Simulation summary

Rb₃YF₆ (space group No. 14) | HSE | calculated minimum direct band gap 8.52 eV
BaZr(BO₃)₂ (space group No. 166), start: r²SCAN | G0W0 from r2SCAN | lowest direct r2SCAN+G0W0 bandgap 6.77 eV | difference between the direct and fundamental band gaps (G0W0 from r2SCAN) 0.09 eV
LiPbO(OH) (space group No. 7) | r2SCAN+rVV10 | enthalpy of formation -1.4 eV/atom
Na₂MnO₂ (space group No. 66) | r²SCAN | magnetic moment per atom 0.0 Bohr magnetons per atom
LiNdS2 (space group Pm) | PBEsol with Hubbard-I f levels | calculated E_g in the Hubbard-I limit (zero or 4f-level-limited) 0.0 eV
Li2IrSb (space group P4/nmm) | r²SCAN | enthalpy of formation -0.4 eV/atom
NaNiCrF₆ (space group No. 146) | GGA-PBE | average volume per atom 13 Å³ per atom
MnFeF₆ (space group No. 14) | r2SCAN+U | average volume per atom 12 Å³ per atom
Cs2AgAuCl6 (space group Fm-3m) | r2SCAN+rVV10 | average volume per atom 27 Å³ per atom; vs experiment: volume 28.53 Å³/atom (diffraction)
Cu₄O₅ (space group No. 12) | r²SCAN | ρ 6.01 g/cm3 | decomposition energy (negative if stable) 79 meV per atom | E_coh per atom 3.92 eV/atom | D(E_F) 0.24 per eV per atom
Rb₂SnBr₄ (space group No. 64) | HSE | calculated minimum direct band gap 1.73 eV
Na₂CO₂(C₂O₄) (space group No. 2) | PBE0 | calculated minimum direct band gap 6.23 eV | ρ 2.10 g/cm3 | decomposition energy (negative if stable) 54 meV per atom
Cs₂CdBr₂Cl₂ (space group No. 139) | r2SCAN+rVV10 | magnetic moment per atom 0.0 Bohr magnetons per atom
LiAu3S2 (space group R-3m) | HSE | calculated band gap E_g 3.0 eV
Co2SiO4 (space group Fd-3m) | r2SCAN+U | magnetic moment per atom 0.9 Bohr magnetons per atom
MgNi₈ (space group No. 139) | r²SCAN | site magnetic moment (max.) 0.68 μ_B | magnetization 0.55 T | magnitude of the spin polarisation P at the Fermi energy 69 % | energy gain of the FM state over the most stable alternative spin configuration 48 meV per magnetic atom
RbMgBr3 (space group P4/mbm) | HSE06 under pressure (with r2SCAN's cells and pressures) | HSE06 volume deformation potential of the minimum direct band gap -7.06 eV
Gd2O3 (space group Ia-3) | HSE | site magnetic moment (max.) 6.88 μ_B | magnetization 0.00 T | energy gain of the FM state over the most stable alternative spin configuration -3 meV per magnetic atom
MgTi3C2 (space group P63/mmc) | r²SCAN | compression modulus 127 GPa
CsInBr₄ (space group No. 82) | r²SCAN | enthalpy of formation -1.4 eV/atom
Rb2CdO2 (space group Ibam) | r²SCAN | enthalpy of formation -1.2 eV/atom
CePtSi₂ (space group No. 63) | r²SCAN | site magnetic moment (max.) 0.87 μ_B | magnetization 0.00 T | magnitude of the spin polarisation P at the Fermi energy 0.0 % | energy gain of the FM state over the most stable alternative spin configuration -14 meV per magnetic atom; vs experiment: ordered moment 0.45 μB (for Ce, averaged over a spin-density wave, at 0.3 K, by neutron diffraction, on a polycrystal)
CsBF₄ (space group No. 186) | the Bethe-Salpeter equation (on r2SCAN's bands) | Bethe-Salpeter binding energy E_b of the first singlet exciton 1.969 eV | E(first bright exciton) − E(S_1) 705 meV | total oscillator strength per unit volume of the lowest-energy bright exciton 2.02 per nm³ | lowest bright exciton oscillator strength for optimally polarised light 6.1 per nm³ | E(S_1) − E(T_1) 119.7 meV
Ta₄Re₃Pt (space group No. 229) | GGA-PBE | ρ 18.51 g/cm3 | decomposition energy (negative if stable) 123 meV per atom | E_coh per atom 8.05 eV/atom | D(E_F) 0.60 per eV per atom
AcSbP (space group No. 129) | r²SCAN | ρ 7.16 g/cm3 | decomposition energy (negative if stable) 235 meV per atom | E_coh per atom 4.08 eV/atom | D(E_F) 1.05 per eV per atom
Ga₃AsSe₃ (space group No. 8) | r2SCAN+rVV10 | ρ 5.13 g/cm3 | decomposition energy (negative if stable) 10 meV per atom | E_coh per atom 3.51 eV/atom
InSnCl₃ (space group No. 63) | r2SCAN+rVV10 | magnetic moment per atom 0.0 Bohr magnetons per atom
Ag₃P₁₁ (space group No. 8) | HSE | calculated minimum direct band gap 1.86 eV
L12 ZrRh₃ (space group No. 221) | r²SCAN | average volume per atom 15 Å³ per atom; vs experiment: volume 15.14 Å³/atom (diffraction)
HfNbIr2Si2 (space group P21/m) | r²SCAN | ρ 12.92 g/cm3 | decomposition energy (negative if stable) -2 meV per atom | E_coh per atom 7.11 eV/atom | D(E_F) 0.47 per eV per atom
Mn₄Si (space group No. 166) | r²SCAN | average volume per atom 13 Å³ per atom
ZnMnV4O8 (space group I-4) | r2SCAN+U | average volume per atom 11 Å³ per atom